| Compound | Symmetry | System | Theory | Remark | Volume per atom [Å3/atom] | measured |
|---|---|---|---|---|---|---|
| Ag2 Ge1 S4 Sr1 | Pmn2_1 | -1.5% biaxial strain in the (100) plane | GGA-PBEsol | - | 23.1 | - |
| Al1 Ca1 Co2 Y1 | Imm2 | - | r²SCAN | - | 18.6 | - |
| N3 Zr4 | Cmmm | +2.4% biaxial strain in the (001) plane | PET-OMAD-S (machine-learned potential) | - | 13.9 | - |
| Au1 Pb3 Pd12 | P4/mmm | - | PET-OMat-S (machine-learned potential) | - | 17.0 | - |
| NbCoSi | Imma | - | MACE-MPA-0 (machine-learned potential) | - | 13.0 | - |
| Cr1 Ga1 | I4_1/amd | - | GGA-PBEsol | not the ground state | 14.1 | Cr1 Ga1 (R-3m): volume = 13.78 Å³/atom (diffraction) |
| Pt2Cu3 | I4/mmm | - | HSE | - | 13.2 | - |
| Al1 Au1 In5 N7 | R3m | - | r²SCAN | - | 12.0 | - |
| palmierite-type Ba3V2O8 | - | -1% uniaxial strain along [1-100] | GGA-PBEsol | - | 15.4 | unstrained Ba3V2O8 (R-3m): volume = 15.70 Å³/atom (diffraction) |
| Cl6 K1 V1 | F-43m | - | HSE | - | 30.2 | - |
| Cs3 Nb1 O4 | Imm2 | - | LAK | - | 26.1 | - |
| Fe1 Rh1 Ti4 | P4/mmm | - | OFR2 | - | 14.4 | - |